Calculated properties

| compound | symmetry | case | method | remark | result | experimental value |
|---|---|---|---|---|---|---|
| AuTlO2 | R-3m | - | PBEsol | - | density of states within about 0.2 eV of the Fermi energy 0.325 states/eV per atom; ⟨v<sub>F</sub>⟩ 3.263 10⁵ m/s | - |
| ordered Sn<sub>0.2</sub>Si<sub>0.8</sub>C | No. 156 | - | PBEsol | - | formation enthalpy 0.05 eV per atom | - |
| MoNbN2 | P4/mmm | - | rev-vdW-DF2 | - | volume per atom 10.5 A^3/atom | - |
| MgScSe2I | I-4m2 | - | PBE | without LO-TO splitting | highest-frequency Γ mode without LO–TO splitting 283 1/cm | - |
| TaNbP2 | Fmm2 | - | PBEsol | - | density of states within about 0.4 eV of the Fermi energy 0.235 states/eV per atom; E − E(Pmm2 ordering) 0.145 meV/atom | - |
| LuAl3O6 | R3 | - | r2SCAN | - | electron band mass 0.42 m₀ | - |
| ordered InSe<sub>0.5</sub>S<sub>0.5</sub> | No. 31 | - | PBE | doubtful | b 4.942 Å | - |
| cubic SrHfO3 | Pm-3m | - | rSCAN | doubtful | hole conductivity effective mass (directional harmonic mean) 1.244 m₀ | - |
| CdCl<sub>2</sub> | No. 166 | [0001], [1-100] shear strain component = +1.5% | MACE-MPA-0+D3(BJ) (machine-learned potential) | without LO-TO splitting | highest-frequency Γ mode without LO–TO splitting 229 1/cm | - |
| TiSnS<sub>2</sub>Se<sub>2</sub> | - | 2D slab, at the lattice parameters of HfSnS<sub>2</sub>Se<sub>2</sub> | LDA | - | density of states within about 0.2 eV of the Fermi energy 0.195 states/eV per atom | - |
| Zr<sub>3</sub>VN<sub>4</sub> | No. 221 | - | PBE | - | volume per atom 11.5 A^3/atom | - |
| Y<sub>2</sub>TaNbO<sub>8</sub> | No. 5 | +1.5% [010] uniaxial strain | r2SCAN | - | a 7.011 Å; b 11.15 Å; lattice parameter c 5.059 Å; crystallographic density D<sub>x</sub> 6.463 g/cc; average nearest-neighbor distance ⟨d<sub>NN</sub>⟩ 1.958 Å; d<sub>min</sub>(Ta–first shell) 1.870 Å | - |
| MnBi | No. 194 | (0001) biaxial strain, ε = +2.4% | PBEsol | - | a 4.313 Å; lattice parameter c 5.528 Å; crystallographic density D<sub>x</sub> 9.842 g/cc; average nearest-neighbor distance ⟨d<sub>NN</sub>⟩ 2.806 Å; d<sub>min</sub>(Mn–first shell) 2.764 Å; maximum first-shell bond length around manganese 2.848 Å | unstrained MnBi (P63/mmc): a = 4.3, c = 6.12 Å (diffraction); unstrained MnBi (low-temperature phase (LTP), P63/mmc): density 9.013 g/cm³ (calculated from unit cell) |
| Ba<sub>2</sub>LaSbO<sub>6</sub> | No. 148 | [1-100], [11-20] shear strain component = +0.75% | PBEsol | doubtful | electron band mass 0.62 m₀ | - |
| GaBNAs | No. 187 | at the lattice parameters of AlBNAs | RPBE+D3 | - | calculated VBM–CBM gap 0.63 eV | - |
| CaCdSn<sub>2</sub> | No. 123 | (001) biaxial strain, ε = +1.2% | RPBE | - | density of states within about 0.2 eV of the Fermi energy 0.404 states/eV per atom | - |
| ZrTa<sub>2</sub>C<sub>3</sub> | No. 164 | +0.8% [0001] uniaxial strain | r2SCAN | - | density of states within about 0.2 eV of the Fermi energy 0.276 states/eV per atom; E<sub>strain</sub> 1.007 meV/atom; σ<sub>uniaxial</sub> (tensile > 0) 3.614 GPa | - |
| EuGeN2 | P3m1 | -1% biaxial strain in the (0001) plane | PBEsol | - | lattice strain Δd/d<sub>0</sub> of the (0001) planes 1.033 % | - |
| In<sub>4</sub>P<sub>2</sub>NSb | No. 160 | - | r2SCAN+rVV10 | - | calculated VBM–CBM gap 0.00 eV | - |
| Ba2InNbO6 | P4/mmm | +1% biaxial strain in the (001) plane, other dimensions held | PBE | doubtful | electron band mass 0.47 m₀ | - |
| fluorite-type NiSi<sub>2</sub> | - | (001) biaxial strain, ε = +2% | PBE | - | density of states within about 0.2 eV of the Fermi energy 0.292 states/eV per atom; ⟨v<sub>F</sub>⟩ 6.734 10⁵ m/s | - |
| Ti3Al | P63/mmc | - | PBEsol | - | volume per atom 16.1 A^3/atom | volume 16.72 Å³/atom (300 K, diffraction) |
| ordered Hf<sub>0.5</sub>Ti<sub>0.5</sub>Ge | No. 11 | at the lattice parameters of HfTiSi<sub>2</sub> | PBEsol+D3(BJ) | - | electronic density of states at the Fermi level N(E<sub>F</sub>) 0.176 states/eV per atom | - |
| Pd4InBi | P-6m2 | - | PBEsol | - | density of states within about 0.2 eV of the Fermi energy 0.516 states/eV per atom | - |
| W<sub>2</sub>AuAl<sub>5</sub> | No. 123 | (001) biaxial strain, ε = +1.5% | RPBE | doubtful | density of states within about 0.2 eV of the Fermi energy 0.194 states/eV per atom | - |
| SrMgSe<sub>2</sub> | No. 166 | - | PET-MAD-S 1.6 (machine-learned potential) | - | bulk modulus K 55 GPa | - |
| wurtzite MgSe | No. 186 | - | PBE+D3(BJ) | - | calculated VBM–CBM gap 2.74 eV | MgSe (zinc blende, F-43m): band gap 4.05 eV (300 K) |
| HfTi<sub>2</sub>VO<sub>8</sub> | No. 8 | (001) biaxial strain, ε = -1.5% | SevenNet-0+D3(BJ) (machine-learned potential) | - | E<sub>strain</sub> 4.861 meV/atom; avg. in-plane stress (+ = tension) -4.133 GPa | - |
| PdPtGe | Amm2 | +1.8% shear strain between [010] and [001] | PW91 | - | density of states within about 0.2 eV of the Fermi energy 0.239 states/eV per atom | - |
| ZrNbCrN<sub>3</sub> | No. 44 | - | PBEsol | - | maximum first-shell bond length around niobium 2.251 Å | - |
| c-BN | - | (001) biaxial strain, ε = +2% | HSE06@PBE | - | calculated VBM–CBM gap 5.33 eV | unstrained BN (zincblende, F-43m): band gap 6.4 eV (300 K, indirect) |
| TaSi<sub>4</sub>Ge<sub>5</sub> | No. 8 | - | PBEsol | - | volume per atom 22.1 A^3/atom | - |